First-principles data

hexagonal CaZnGe (space group P6_3/mmc) by GAM (remark: doubtful: it relaxed to a cell whose proportions differ from the given one's by over 8%) => DOS near EF (about ±0.2 eV) 0.231 states/eV per atom
Ti3Te (space group Pm-3n) by SCAN (remark: doubtful: it includes the strain energy of another functional's geometry) => formation energy -0.40 eV atom⁻¹
zinc-blende lead telluride (space group F-43m) by SevenNet-l3i5+D3(BJ) (machine-learned potential) => atomic volume 47.1 Å³ per atom; vs observed: PbTe (Fm-3m): volume 33.73 Å³/atom (diffraction)
tetragonal CuPd3 (space group I4/mmm) by HSE => atomic volume 14.3 Å³ per atom
Ir2O3 (space group R-3c) by r²SCAN+D3(BJ)-ATM => atomic volume 10.9 Å³ per atom
trigonal Cu2HfAs2 (space group P-3m1) by GGA-PBEsol => bulk modulus B 127 GPa
orthorhombic Mn2FeNi (space group Pmm2), at 4 GPa by MEAM (force field) => lowest zone-centre optic mode frequency (negative when imaginary) 120.7 cm⁻¹
orthorhombic InGa2AuAs4 (space group Pmm2) by r²SCAN+SOC (remark: doubtful: it includes the strain energy of another functional's geometry) => formation energy -0.22 eV atom⁻¹
trigonal Sn3S2Se4 (space group P3m1), +0.5% uniaxial strain along [0001] by r²SCAN+D3(BJ) => strain energy 0.049 meV per atom, axial stress under uniaxial loading (tensile positive) 0.131 GPa
Zr4TeS3 (space group Pmm2) by MACE-MPA-0 (machine-learned potential) => bulk modulus B 140 GPa
hexagonal La3ZnAl3Si2 (space group P-62m) by GGA-PBEsol => formation energy -0.56 eV atom⁻¹
trigonal Nb2Ru (space group P-3m1), at 8 GPa by DFT-LDA => atomic volume 15.4 Å³ per atom
monoclinic Cu2Ga2Te3Se (space group C2) by GGA-PBEsol => atomic volume 25.4 Å³ per atom
Ag3AsS4 (space group Pmn21) by r²SCAN+D4 => atomic volume 21.9 Å³ per atom; vs observed: volume 22.33 Å³/atom (diffraction)
cubic aluminum monotelluride (AlTe) (space group Fm-3m), -1.5% uniaxial strain along [001] by DFT-LDA => calculated electronic band gap 0.00 eV
rhombohedral RbBa2TlI6 (space group R3) by vdW-DF2 => atomic volume 56.8 Å³ per atom
orthorhombic BaSrZn4 (space group Imm2) by PET-OMat-S (machine-learned potential) (remark: doubtful: it relaxed to a cell whose proportions differ from the given one's by over 8%) => formation energy -0.21 eV atom⁻¹
Ba2ZnSeO6 (space group Fm-3m) by HSE => calculated electronic band gap 1.46 eV
monoclinic TaWRu4Rh2 (space group C2/m) by PET-MAD-S 1.6 (machine-learned potential) => bulk modulus B 259 GPa
HfZrVN3 (space group P3m1) by PET-OMat-S (machine-learned potential) (remark: not the ground state) => formation energy -1.52 eV atom⁻¹
orthorhombic ZrTi5Ga2N2 (space group Amm2) by GGA-PBEsol (remark: without LO-TO splitting) => maximum zone-center phonon frequency (no LO-TO splitting) 591 cm⁻¹
tetragonal LaCr2SiGeC (space group P4mm) by r²SCAN (remark: doubtful: the cell and its end members may not have kept one structure) => mixing enthalpy with respect to P4/mmm LaCr2Si2C and P4/mmm LaCr2Ge2C -28.09 meV per atom
tetragonal Tl2PtIBr5 (space group I4mm) by SevenNet-0 (machine-learned potential) (remark: without LO-TO splitting) => maximum zone-center phonon frequency (no LO-TO splitting) 191 cm⁻¹
wadsleyite (Mg2SiO4) (space group Imma) by SevenNet-l3i5 (machine-learned potential) => formation energy -2.77 eV atom⁻¹; vs observed: formation enthalpy -2147 kJ/mol (powder, 298 K, drop-solution calorimetry)